GaInN3Sc (P3m1, No. 156), +2.25% uniaxial strain along [1-100], other dimensions held by DFT (PBE) (remark: doubtful) => orientationally averaged electronic relative permittivity ε_r,∞ 7.779, static refractive index n(0) averaged over directions 2.789
CuPt-type As2GaIn, -1% biaxial strain in the (0001) plane by MACE-MPA-0 (machine-learned potential) => lowest Γ-point phonon frequency excluding acoustic modes (imaginary reported as negative) 47.23 cm-1
Al8Cu3Ru (C222, No. 21) by DFT-LDA => longest Ru bond length in the first coordination shell 2.539 angstrom
CGeSnZr (P3m1, No. 156) by PET-OMat-S (machine-learned potential) => Hill-averaged shear modulus G_H 33.27 GPa, E_VRH 88.34 GPa, c11 120.9 GPa, c12 56.87 GPa, c13 58.56 GPa, c33 197.9 GPa
Ge4NiPt2Zr (Pm, No. 6) by RPBE (remark: doubtful: it includes the strain energy of another functional's geometry) => formation energy from the elements -0.4 eV atom⁻¹
Bi3Sr4 (I-43d, No. 220), +2.4% shear strain between [110] and [001] by DFT (PBE) (remark: doubtful) => electronic density of states near the Fermi level (within about 0.4 eV) 0.560 states/eV per atom
GaInSe2 (I222, No. 23) by vdW-DF => volume 29 A^3/atom
Mo3S6Se2W (P-6m2, No. 187) by GFN1-xTB (tight binding) (remark: doubtful: it relaxed to a cell whose proportions differ from the given one's by over 8%) => compression modulus 54 GPa
MoCrC2 (P63/mmc) by DFT (PBEsol) (remark: doubtful: the average over energy may be far from the value at the Fermi level itself, and can even change the other way) => electronic density of states near the Fermi level (within about 0.2 eV) 0.311 states/eV per atom
osbornite (titanium(III) nitride), +3% biaxial strain in the (110) plane, other dimensions held by MEAM (force field) => lowest Γ-point phonon frequency excluding acoustic modes (imaginary reported as negative) 463.0 cm-1
RhAl3 (P-6m2), on the lattice of CoAl3 by DFT (PBEsol) => electronic density of states near the Fermi level (within about 0.2 eV) 0.439 states/eV per atom, mean Fermi velocity ⟨v_F⟩ 5.235 10⁵ m/s
C5HfSi4 (P3m1, No. 156) by HSE06@PBE => calculated minimum direct band gap 2.195 eV
GeMoSi3W (P4mm, No. 99) by PBE+SOC => electronic density of states near the Fermi level (within about 0.4 eV) 0.156 states/eV per atom
In2O3 (diindium trioxide) (Pbcn, No. 60) by DFT (PBEsol) (remark: without LO-TO splitting) => highest-frequency Γ mode without LO–TO splitting 598 cm-1; vs expt.: In2O3 (cubic bixbyite, Ia-3): highest zone-centre phonon = 636.2 cm⁻¹ (single crystal, 10 K, Raman spectroscopy)
rock-salt AgCl (Fm-3m) by r2SCAN+D4 (remark: without LO-TO splitting) => highest-frequency Γ mode without LO–TO splitting 122 cm-1; vs expt.: highest zone-centre phonon = 105 cm⁻¹ (290 K, far-infrared reflection)
Ge2O4Sn (Pbam, No. 55) by DFT (PBEsol) => formation energy from the elements -1.4 eV atom⁻¹
LiNiO2 (lithium nickel dioxide) (C2/m, No. 12) by DFT (PBE) => mean Fermi velocity ⟨v_F⟩ 1.396 10⁵ m/s, largest local magnetic moment (spin contribution) 0.721 μB, relative energy vs. the R-3m polymorph -5.74 meV/atom
wurtzite AlSb (P63mc) by MS2 => volume 29 A^3/atom; vs expt.: AlSb (F-43m): volume = 28.86 Å³/atom (diffraction)
IrPt7Si8 (Pm), -3% biaxial strain in the (100) plane by DFT (PBE) => electronic density of states near the Fermi level (within about 0.4 eV) 0.248 states/eV per atom, strain energy per atom 28.50 meV/atom, mean in-plane stress σ_∥ (positive = tensile) -10.19 GPa
MgTe3Zn2 (Imm2, No. 44), +3% biaxial strain in the (001) plane, other dimensions held by DFT (PBEsol) => effective mass of electrons 0.10 m₀
S2SnTe2W (P-6m2, No. 187), at 6 GPa by PBE+D3(BJ) => electronic density of states near the Fermi level (within about 0.2 eV) 0.374 states/eV per atom
Cu2NbO6Ta (R3, No. 146) by PBE+U => effective mass of electrons 0.73 m₀
Rh2Sn (Pnma), +1% uniaxial strain along [010] by r2SCAN meta-GGA => a-axis length 5.534 angstrom, unit-cell edge length b 4.270 angstrom, lattice parameter c 8.030 angstrom, crystallographic density D_x 11.36 g/cm3, mean distance to the closest neighbouring atom 2.661 angstrom, d_min(Sn–first shell) 2.646 angstrom; vs expt.: Rh2Sn (Pnma): a = 5.52, b = 4.221, c = 8.209 Å (diffraction, on the paper's own axes)
C2SiZr (R3m, No. 160), +1.5% uniaxial strain along [0001] by DFT (PBEsol) (remark: without LO-TO splitting) => highest-frequency Γ mode without LO–TO splitting 744 cm-1